We ran vdW-DF-C09 on rhombohedral Bi₂Se₃ (R3̄m) and found that its volume is 28.6 Å³ per atom. In the lab, it shows a volume of 28.38 Å³/atom (diffraction).
We ran MACE-MPA-0 (machine-learned potential) on CdNiO₂ (P3m1) (remark: doubtful: it relaxed to a cell whose proportions differ from the given one's by over 8%; without LO-TO splitting) and found that its highest zone-center phonon is 506 cm⁻¹.
We ran MACE-MPA-0 (machine-learned potential) on MgZr₂O₅ (Cmcm) (remark: without LO-TO splitting) and found that its highest zone-center phonon is 649 cm⁻¹.
We ran PBE on Na3As-type Li₃P (-0.5% equibiaxial strain in (112̄0)) (remark: without LO-TO splitting) and found that its highest zone-center phonon is 490 cm⁻¹.
We ran r2SCAN+rVV10 on Hf₂N₂S (P6₃/mmc) (-4.5% biaxial (0001) strain at constant perpendicular cell length) and found that its electron effective mass is 0.39 electron masses.
We ran HSE06 on InVN2Cl2 (Cm) (-3% biaxial strain in the (100) plane) and found that its computed smallest direct gap is 2.785 eV.
When K₃Cu₃As₂ (R3̄m) (+1.5% equibiaxial strain in (0001)) is calculated with r²SCAN, the lattice constant a is 5.830 Å, the lattice constant c is 20.31 Å, the density is 3.814 g/cm³, the mean distance to the nearest neighbour is 2.760 Å, the shortest distance from K to its first shell of neighbours is 3.337 Å and the longest distance from K to its first shell of neighbours is 3.800 Å.
We ran PBE0@PBE on SnPtS4 (P2/m) (+0.5% biaxial strain in the (100) plane) and found that its computed smallest direct gap is 2.229 eV.
When AlN (F4̄3m) (under an applied pressure of 3 GPa) is calculated with PET-MAD-S 1.6 (machine-learned potential), the volume is 10.3 Å³ per atom. In the lab, AlN (P63mc) at ambient pressure shows a volume of 10.43 Å³/atom (diffraction).
When Mg₅ZnO₆ (P3̄m1) is calculated with PBEsol, the hole mass (harmonic mean over directions) is 1.666 m_e.
We ran PET-OMat-S (machine-learned potential) on TlTaS₃ (Pnma) (+2.25% strain applied along the [100] axis) and found that its energy relative to the unstrained cell is 0.761 meV/atom and its uniaxial stress, positive in tension is 0.403 GPa.
When CdZnTe2 (R3m) is calculated with r²SCAN, the volume is 31.8 Å³ per atom.
When Hg2STe (R3m) (on the lattice of Cd2STe) is calculated with MACE-MPA-0 (machine-learned potential), the shear modulus (Hill average) is 11.76 GPa, the Young's modulus (Hill average) is 32.35 GPa, the elastic constant C11 is 63.32 GPa, the elastic constant C12 is 33.96 GPa, the elastic constant C13 is 31.57 GPa and the elastic constant C33 is 68.30 GPa.
When Nb₃Mo₃Co₇ (R3m) (under uniaxial strain of +2% in the [0001] direction, other dimensions fixed) is calculated with r²SCAN, the density of states within about 0.4 eV of the Fermi level is 1.173 states/eV per atom, the energy relative to the unstrained cell is 7.456 meV/atom and the uniaxial stress, positive in tension is 8.972 GPa.
We ran r²SCAN on an ultrathin sheet of AlBAs₂ and found that its ionization energy is 5.30 eV.
When an ultrathin sheet of BiAsSe₂Te (in-plane ε_xx = ε_yy = -2%) is calculated with LDA (remark: doubtful), the ionization energy is 5.96 eV.
We ran PBEsol on wurtzite MgTe (relaxed from Cmc2_1) and found that its lowest optical phonon at the zone centre (negative if imaginary) is 36.35 cm⁻¹ and its mean electronic relative permittivity is 5.574.
We ran PBEsol on Ni₃Sn₂Bi₂ (C2/m) (+4.5% equibiaxial strain in (001)) (remark: doubtful: the cell's symmetry or starting geometry may have kept it from a lower structure) and found that its volume is 19.9 Å³ per atom.
We ran PET-OMat-S (machine-learned potential) on MgSc7 (P-6m2) (-1.2% biaxial strain in the (0001) plane) and found that its energy relative to the unstrained cell is 2.173 meV/atom and its mean in-plane stress, positive in tension is -1.211 GPa.
We ran SevenNet-0 (machine-learned potential) on ThGe₂ (I4₁/amd) (-2.25% biaxial (001) strain at constant perpendicular cell length) and found that its energy relative to the unstrained cell is 13.03 meV/atom and its mean in-plane stress, positive in tension is -4.201 GPa.
When BaSiO₃ (Amm2) is calculated with PBEsol, the electron effective mass is 0.43 electron masses.
When GeSi₂ (Cm) (+1.5% biaxial (001) strain at constant perpendicular cell length) is calculated with Tersoff (force field), the energy relative to the unstrained cell is 5.987 meV/atom and the mean in-plane stress, positive in tension is 2.962 GPa.
We ran PBEsol on Cs₄ZnCl₆ (Im3̄m) and found that its formation energy is -1.77 eV per atom.
When Cs₂FeGaS₄ (C2) is calculated with PBE, the largest spin moment on one atom is 3.350 μB.